First-principles data

compound  symmetry  system  theory  remark  result  experimental value
lead titanate  #99  -  DFT (PBEsol)  doubtful  lattice thermal conductivity in the c direction at 300 K 3.183 W m-1 K-1  thermal conductivity 2 W/(m K) (single crystal)
CsCl-type ZrRu  -  under biaxial strain of +3% in the (001) plane, other dimensions fixed  DFT (PBEsol)  doubtful  average vF 5.557 10⁵ m/s  -
hexagonal molybdenum phosphide  -  -  DFT (r2SCAN)  -  phonon-limited in-plane resistivity ρab at 300 K 12.52 micro-ohm cm; phonon-limited resistivity along the c axis at 300 K 9.099 micro-ohm cm; λep 0.278; electron mean free path at 300 K 10.66 nm  -
C15 ZrMo2  Fd-3m  -  PET-OMat-S (machine-learned potential)  -  average volume per atom 18.4 Å3/atom  volume 18.15 Å³/atom (diffraction)